MoSSe, isolated sheet, both in-plane lattice constants changed by -2% by PBE+SOC (remark: doubtful) -> electron affinity 3.54 eV
Mn3NiCu2Al6 (P2/m) by DFT (PBE) -> density of states within about 0.4 eV of the Fermi level 0.460 states/eV per atom, spin polarisation near the Fermi level -15.56 %, largest spin moment on one atom 2.157 μB
InGaO3 (R-3), 8 GPa by DFT (PBEsol) -> volume 10.8 Å³/atom; vs measured: InGaO3 (P63/mmc) at ambient pressure: volume = 11.42 Å³/atom (diffraction)
SnPtS2Se2 (P3m1) by HSE06 hybrid DFT -> theoretical smallest direct gap 1.594 eV
MnSe (R-3m), 4 GPa by BLYP -> largest spin moment on one atom 4.098 μB
SnSeTe, isolated sheet, constrained to the MoSeTe lattice by HSE06 hybrid DFT (remark: doubtful: this k-mesh is coarse for a metal) -> work function 5.90 eV
alpha-Cr by SevenNet-l3i5 (machine-learned potential) -> volume 11.6 Å³/atom; vs measured: volume = 11.99 Å³/atom (diffraction)
GeBi2Sb2Te7 (P3m1) by HSE06@PBE (remark: doubtful: the step to a band edge, which was taken from another method's bands, may not hold here) -> theoretical smallest direct gap 0.476 eV
WReS2Se2, isolated sheet by DFT (PBE) -> mean distance to the nearest neighbour 2.443 Å, height between the outermost atoms 3.608 Å, lattice constant a 3.217 Å, lattice constant b 11.36 Å, mean distance from the Re site to its 6 nearest neighbours 2.459 Å
IrCoAl4 (P4/mmm) by DFT (PBE) -> theoretical band gap 0.00 eV
CdV2O6 (C2/m) by DFT (PBEsol) -> mean electron mass 3.60 m_e
Sn3Si3N8 (P-6) by DFT-LDA -> theoretical band gap 1.43 eV
TaNb3Mo2C3 (P3m1) by r2SCAN meta-GGA -> theoretical band gap 0.00 eV
NbMoReWS8 (Pmm2), -1% biaxial strain in the (010) plane by PBE+D3(BJ) -> density of states within about 0.4 eV of the Fermi level 0.362 states/eV per atom, energy relative to the unstrained cell 2.742 meV/atom, mean in-plane stress, positive in tension -2.354 GPa
LiAlH4 (P-43m), +1.5% biaxial strain in the (110) plane, other dimensions held by DFT (PBEsol) -> static permittivity 11.9
LuCuF2Cl2 (P4mm) by PBE+D3(BJ) (remark: doubtful) -> hole mass (harmonic mean over directions) 0.955 m_e
NbNO (I41md), +1.5% biaxial strain in the (001) plane by AM05 -> theoretical band gap 0.91 eV; vs measured: NbNO (P21/c): band gap = 2.1 eV (film)
Cd2SeTe (R3m) by DFT (PBEsol) -> shear modulus (Hill average) 14.55 GPa, Young's modulus (Hill average) 39.48 GPa, elastic constant C11 69.70 GPa, elastic constant C12 35.72 GPa, elastic constant C13 32.35 GPa
Cs2LiInI6 (P4/mmm), 2 GPa by PBE+D3 -> density of states within about 0.2 eV of the Fermi level 0.182 states/eV per atom
HfSnS2Se2 (P3m1), under biaxial strain of -3.6% in the (0001) plane by SevenNet-l3i5+D3(BJ) (machine-learned potential) -> energy relative to the unstrained cell 28.46 meV/atom, mean in-plane stress, positive in tension -5.656 GPa
Zn2ScAl3O8 (R-3m) by WC -> theoretical smallest direct gap 3.665 eV
MgZnO2 (R3m), under biaxial strain of +0.8% in the (0001) plane by DFT (PBE) -> energy relative to the unstrained cell 1.066 meV/atom, mean in-plane stress, positive in tension 1.932 GPa
Mn3GaN (Pm-3m) by r2SCAN meta-GGA -> net moment 1.68 μB/atom
MnCoAs (P4/nmm), under biaxial strain of -1% in the (001) plane by DFT (PBEsol) -> density of states within about 0.2 eV of the Fermi level 0.356 states/eV per atom, spin polarisation near the Fermi level -29.12 %, largest spin moment on one atom 2.861 μB, energy relative to the unstrained cell 2.284 meV/atom, mean in-plane stress, positive in tension -2.703 GPa